First-principles data

Within hybrid DFT (HSE06), cubic ThO [#225] is found to have a computed band gap of 0.00 eV.
The (210) surface of CsCl-type PdLi was studied in r2SCAN+rVV10, where its work function equals 3.76 eV.
Within DFT (r2SCAN), Tb3Ni2Cd3 [Amm2] is found to have an energy of formation of -0.39 eV/atom.
tetragonal Au2Pd2Mg3 [#139] was studied in DFT (r2SCAN), where its density equals 9.79 g/cm³, its cohesive energy equals 3.49 eV/atom and its states at Fermi level equals 0.274 per eV per atom.
Within optB86b-vdW, the (001) surface of TlPb2O2Cl3 [C2/m] (another cut) (remark: may be polar) is found to have a surface energy of 0.52 J/m2.
orthorhombic Ca2Si3 [#63] was studied in DFT (r2SCAN), where its net moment equals 0.00 μB/atom.
The (10-11) surface of hexagonal BiAgBa [#194] was studied in r2SCAN+rVV10, where its ionization energy equals 2.74 eV.
Within DFT-PBE, the (103) surface of tetragonal Cu2NaSe2 [#139] is found to have a surface energy of 0.22 J/m2.
Within DFT (r2SCAN), tetragonal GaSr2SbO6 [#87] is found to have a hole self-trapping energy of 0.34 eV and a depth of the self-trapped hole's level of 1.30 eV.
NaAu(IO3)4 [C2] was studied in DFT (r2SCAN), where its volume equals 16.1 Å³/atom. In experiments on NaAu(IO3)4 (P1), the volume is 15.52 Å³/atom (293 K, diffraction).
triclinic PtPb7I16 [#2] (NM calculation) was studied in rev-vdW-DF2, where its density equals 6.11 g/cm³.
orthorhombic AlPO4 [#63] was studied in hybrid DFT (HSE06), where its computed band gap equals 7.26 eV. Measurements on AlPO4 (phase not stated) find an optical gap of 8.1 eV.